Simulation summary

| Formula | Symmetry | experiment | Functional | Result |
|---|---|---|---|---|
| LiCu2Sn | P6_3/mmc | - | r2SCAN | phonon-limited resistivity at 300 K along the best direction 6.82 μΩ cm; ratio of the highest to the lowest resistivity by direction 1.13; phonon-limited resistivity at 77 K by Ziman's formula in r2SCAN 1.26 μΩ cm; rise of the phonon-limited resistivity with temperature at 300 K in r2SCAN 0.361 % per K; Drude lifetime of the electrons at 300 K in r2SCAN 17.5 fs; plasma energy in r2SCAN 6.15 eV |
| Rb2SbClF4 | Cmcm | - | r2SCAN | formation energy -2.6 eV/atom |
| NaPS3 | R3c | - | r2SCAN | volume 26 Å³/atom |
| FrLaO2 | P6_3/mmc | - | r2SCAN | density 7.48 g/cm³; energy above competing phases -32 meV/atom |
| YGa | Cmcm | formation enthalpy = -140 kJ/mol (powder, high-temperature direct synthesis calorimetry) | PBE | formation energy -0.7 eV/atom |
| Th5ScSi4 | P4/m | - | r2SCAN | formation energy -0.7 eV/atom |
| LiSr2CuAs2 | Pmmn | - | r²SCAN+rVV10 | hole mass in the heaviest direction 0.949 mₑ; holes' distance to the next band at their edge 0.11 eV; limited density-of-states mass of the electrons 0.70 mₑ |
| CrCuB | Cmcm | - | r2SCAN | harmonic heat capacity per volume at 298 K by r2SCAN 3.30 MJ/(m³·K) |